{"compound": "GaInN₂", "space_group": "No. 160", "system": "(112̄0) surface plane, 8.5 Å film", "method": "HSE06@PBE", "computed band gap E_g [eV]": 1.43, "expt.": "In0.5Ga0.5N (alloy, wurtzite, P63mc): band gap 1.75 eV (film, 295 K, optical absorption)"}
{"compound": "wurtzite aluminium phosphide", "system": "(112̄0) surface plane, 7.7 Å film", "method": "DFT (PBEsol)", "VBM depth below vacuum [eV]": 5.89}
{"compound": "TiHfSi₂O₈", "space_group": "No. 71", "method": "PBE+U", "remark": "doubtful: it includes the strain energy of another functional's geometry", "mixing energy relative to TiSiO₄ and HfSiO₄ in the Cmmm structure [meV per atom]": 6.822}
{"compound": "gallium(III) phosphide (GaP)", "system": "(110) slab, about 12 Å thick, with Sb for the outermost P", "method": "HSE06@PBE", "computed smallest direct gap [eV]": 1.174}
{"compound": "SnVS₄", "space_group": "No. 12", "system": "atomically thin sheet, 2 layers", "method": "PBE+D3(BJ)", "remark": "doubtful: the cells may differ in a second way, such as a distortion that only some of them made, so their differences needn't come from the stated change", "mean nearest-neighbour distance [Å]": 2.391}
{"compound": "ZnMgCl₄", "space_group": "No. 10", "method": "PBE+D3(BJ)", "m_e* [mₑ]": 0.47}
{"compound": "Al2S3", "space_group": "R-3c", "system": "(0001) surface, 8.2 Å film", "method": "r2SCAN meta-GGA", "remark": "doubtful: it includes the strain energy of another functional's geometry", "E_surf [J m⁻²]": 0.14}
{"compound": "ZrTiSn2S8", "space_group": "P2", "system": "sheet, 1 layer", "method": "MACE-MPA-0+D3(BJ) (machine-learned potential)", "E_f [eV per atom]": -0.87}
{"compound": "hcp In", "space_group": "P63/mmc", "system": "(0001) surface, 15.8 Å film", "method": "DFT-LDA", "computed band gap E_g [eV]": 0.00, "expt.": "bulk In (I4/mmm): band gap 0 eV (a metal, no gap)"}
{"compound": "GeSiS4", "space_group": "I-4", "system": "neutral Si vacancy, 30-atom cell, from the pure elements", "method": "PET-MAD-S 1.6 (machine-learned potential)", "formation energy E_f [eV]": 4.00}
{"compound": "palladium(II) selenide (PdSe)", "space_group": "No. 194", "system": "(112̄0) surface plane, 7.6 Å film", "method": "PET-MAD-S 1.6 (machine-learned potential)", "E_surf [J m⁻²]": 0.51}
{"compound": "A7 antimony", "system": "neutral V_Sb defect, 32-atom cell", "method": "DFT (PBE)", "remark": "doubtful", "DOS near E_F (about ±0.4 eV) [states/eV per atom]": 0.316}
{"compound": "GaAl3N4", "space_group": "P3m1", "system": "Ge substituting for Ga, 1 in 4", "method": "WC", "computed widest gap in the density of states around E_F [eV]": 2.997, "computed energy of the lowest unoccupied state relative to the highest occupied state [eV]": 0.000, "expt.": "Al0.75Ga0.25N (alloy, wurtzite, P63mc): band gap 5.25 eV (film, 300 K, deep-UV photoluminescence)"}
{"compound": "MoV₃O₆", "space_group": "No. 146", "method": "r2SCAN+rVV10", "remark": "doubtful: the run may have ended in a false, metastable or unconverged electronic or spin state", "DOS near E_F (about ±0.4 eV) [states/eV per atom]": 0.574, "degree of spin polarisation around E_F [%]": 46.29, "maximum site-projected spin moment [μB]": 1.722}
{"compound": "anhydrite (calcium sulphate)", "space_group": "No. 63", "method": "DFT (PBEsol)", "volume [Å3/atom]": 12.7, "expt.": "volume 12.72 Å³/atom (diffraction)"}
{"compound": "t-zirconium dioxide", "system": "(100) surface plane, 5.4 Å film", "method": "HSE06@PBE", "VBM depth below vacuum [eV]": 5.93}
{"compound": "HfSnS4", "space_group": "Imma", "system": "(110) surface, 10.2 Å film", "method": "DFT (PBEsol)", "VBM depth below vacuum [eV]": 6.23}
{"compound": "LiH₂N", "space_group": "No. 5", "method": "PBE0@PBE", "computed widest gap in the density of states around E_F [eV]": 5.638, "computed energy of the lowest unoccupied state relative to the highest occupied state [eV]": 5.638}
{"compound": "In₂AgCd₅", "space_group": "No. 139", "method": "vdW-DF-C09", "DOS near E_F (about ±0.4 eV) [states/eV per atom]": 0.342}
{"compound": "GeSi3", "space_group": "Pmn21", "system": "(100) surface, 11.6 Å film, hydrogen-capped", "method": "HSE06@PBE", "CBM depth below vacuum [eV]": 3.35}
{"compound": "Sn₂NiCo₂S₂", "space_group": "No. 12", "method": "DFT (PBEsol)", "average distance between Ni and its 2 nearest neighbours [Å]": 2.152, "average distance between Co and its 2 nearest neighbours [Å]": 2.143}
{"compound": "chalcopyrite AlGaP₂", "system": "neutral P_Ga defect, 32-atom cell, from the pure elements", "method": "DFT-LDA", "remark": "doubtful: it includes the strain energy of another functional's geometry", "formation energy E_f [eV]": 2.44}
{"compound": "tantalum hemicarbide (Ta₂C)", "space_group": "No. 227", "system": "(001) surface plane, 4.4 Å film", "method": "MACE-MPA-0 (machine-learned potential)", "E_surf [J m⁻²]": 2.53}
{"compound": "wurtzite BeO", "space_group": "P63mc", "system": "(11-20) surface, 10.8 Å film", "method": "DFT (PBEsol)", "CBM depth below vacuum [eV]": 1.26, "expt.": "BeO (P63mc): electron affinity 1.5 eV"}
{"compound": "chalcopyrite ZnGeAs2", "space_group": "I-42d", "system": "Se substituting for As, under +3% of biaxial strain in the (001) plane, 1 in 16", "method": "DFT (PBE)", "remark": "doubtful: it includes the strain energy of another functional's geometry", "substitutional energy [eV]": 0.08}
{"compound": "orthorhombic Sn₂Ni₃", "system": "(100) surface plane, 10.6 Å film", "method": "r2SCAN meta-GGA", "DOS near E_F (about ±0.2 eV) [states/eV per atom]": 0.631}
{"compound": "CuLiBr₂", "space_group": "No. 31", "system": "(100) surface plane, 6.0 Å film", "method": "HSEsol", "computed band gap E_g [eV]": 3.87}
{"compound": "NiPdGe₂", "space_group": "No. 31", "method": "PET-OMat-S (machine-learned potential)", "E_f [eV per atom]": -0.33}
{"compound": "ZnMg₂O₃", "space_group": "No. 139", "system": "neutral V_O defect (next to 5 Mg and 1 Zn), under +0.75% of biaxial strain in the (001) plane, 30-atom cell", "method": "HSE06@PBE", "computed widest gap in the density of states around E_F [eV]": 3.161, "computed energy of the lowest unoccupied state relative to the highest occupied state [eV]": 3.161}
{"compound": "w-BN", "space_group": "P63mc", "system": "Al substituting for B, 1 in 24", "method": "DFT (PBEsol)", "unit cell dimension a [Å]": 2.569, "lattice constant c [Å]": 4.240, "mean dopant-site bond length (CN = 4) [Å]": 1.771, "relative change in volume per atom [%]": 2.912}
{"compound": "InGa3AsPSb2", "space_group": "Cm", "system": "(010) surface, 6.3 Å film", "method": "r2SCAN meta-GGA", "CBM depth below vacuum [eV]": 4.69}
{"compound": "C40 CrSi2", "space_group": "P6222", "system": "(0001) surface, 8.5 Å film", "method": "BLYP", "remark": "doubtful", "computed band gap E_g [eV]": 0.00, "expt.": "bulk CrSi2 (P6222): band gap 0.3 eV (300 K)"}